PdCoIr$_2$Si$_8$ (R$\bar{3}$m); r2SCAN (remark: doubtful: it includes the strain energy of another functional's geometry); ΔE$_f$: -0.40 eV/atom
Fe2CoPd3Ni2 (Amm2); LAK; net spin moment: 1.36 μ_B/atom
NbZrPb$_2$O$_6$ (R3m); SevenNet-0 (machine-learned potential); mean atomic volume: 14.6 Å³ per atom
Al$_3$GaSc$_2$N$_6$ (Cm), -2% biaxial strain in the (100) plane; PET-OMAD-S+D3(BJ) (machine-learned potential); mean atomic volume: 9.0 Å³ per atom
MoWS$_3$Se (P3m1), -4.5% biaxial strain in the (0001) plane, other dimensions held; PBE+D3(BJ); strain energy E$_s$: 69.78 meV per atom; mean in-plane stress (negative in compression): -15.26 GPa
skutterudite NiAs$_3$; PBEsol; D(E) averaged from about 0.4 eV below to about 0.4 eV above E$_F$: 0.479 states/eV per atom
InAg (P3m1); LDA; mean Fermi velocity ⟨v$_F$⟩: 9.158 10⁵ m/s
Au$_3$La$_2$Sb (Pmm2); PBE; lattice constant a: 3.989 Å; lattice parameter b: 4.634 Å; c-axis length: 8.439 Å; density ρ: 10.54 g/cm³; mean distance to the closest neighbouring atom: 2.933 Å; shortest Sb–X distance (X in the first shell): 2.743 Å
MoZrTi$_2$Si$_4$ (Pm), +1.2% uniaxial strain along [100]; MACE-MPA-0 (machine-learned potential); strain energy E$_s$: 1.581 meV per atom; stress along the uniaxial loading direction (positive for tension): 2.776 GPa
ordered Si$_{0.5}$Ge$_{0.375}$Sn$_{0.125}$ (Pm), +2% biaxial strain in the (001) plane, other dimensions held; HSE06 (remark: doubtful: the step to a band edge, which was taken from another method's bands, may not hold here); computed minimum direct band gap: 0.733 eV
WHfN$_2$ (P$\bar{6}$m2); PBE; softest optical mode frequency at q = 0 (negative if unstable): 124.3 cm^-1
Y$_4$PTe$_3$ (Pm$\bar{3}$m); optB88-vdW; mean atomic volume: 27.8 Å³ per atom
IrWO$_4$ (Cmmm), -1.6% uniaxial strain along [010]; PET-OMat-S (machine-learned potential) (remark: doubtful: it relaxed to a cell whose proportions differ from the given one's by over 8%); mean atomic volume: 11.4 Å³ per atom
Ga$_3$AsSb$_2$ (I$\bar{4}$m2), -2.4% uniaxial strain along [001]; MACE-MPA-0+D3(BJ) (machine-learned potential); mean atomic volume: 26.5 Å³ per atom
Ag, +2% uniaxial strain along [001], other dimensions held; revPBE+D3(BJ); D(E) averaged from about 0.2 eV below to about 0.2 eV above E$_F$: 0.261 states/eV per atom; mean Fermi velocity ⟨v$_F$⟩: 14.38 10⁵ m/s; strain energy E$_s$: 2.354 meV per atom; stress along the uniaxial loading direction (positive for tension): 2.624 GPa
Ge$_2$BiSb$_3$Se$_8$ (Cm); rev-vdW-DF2; mean atomic volume: 25.4 Å³ per atom
TlGaSSe, sheet; HSEsol (remark: doubtful); conduction band minimum below the vacuum level: 4.94 eV
rutile (TiO$_2$), +3% uniaxial strain along [001]; LDA; mean atomic volume: 10.1 Å³ per atom; vs measured: unstrained TiO2 (P42/mnm): volume = 10.40 Å³/atom (diffraction)
TiSi$_4$C$_5$ (R3m), -1% biaxial strain in the (0001) plane; PBEsol; CBM effective mass: 1.04 m_e
RuB$_4$ (Pnnm), at 2 GPa; PBEsol; D(E) averaged from about 0.2 eV below to about 0.2 eV above E$_F$: 0.245 states/eV per atom
VW$_2$S$_4$Se$_2$, atomically thin sheet; PBEsol (remark: doubtful); electron work function: 5.40 eV
MgGeN$_2$ (P3m1); PET-OMat-S+D3(BJ) (machine-learned potential); ΔE$_f$: -0.54 eV/atom
wurtzite InN (P63mc), -0.8% biaxial strain in the (0001) plane; GFN1-xTB (tight binding); strain energy E$_s$: 0.927 meV per atom; mean in-plane stress (negative in compression): -1.062 GPa
ReMoP$_2$Cl$_2$ (P$\bar{6}$m2); LDA; ΔE$_f$: 0.00 eV/atom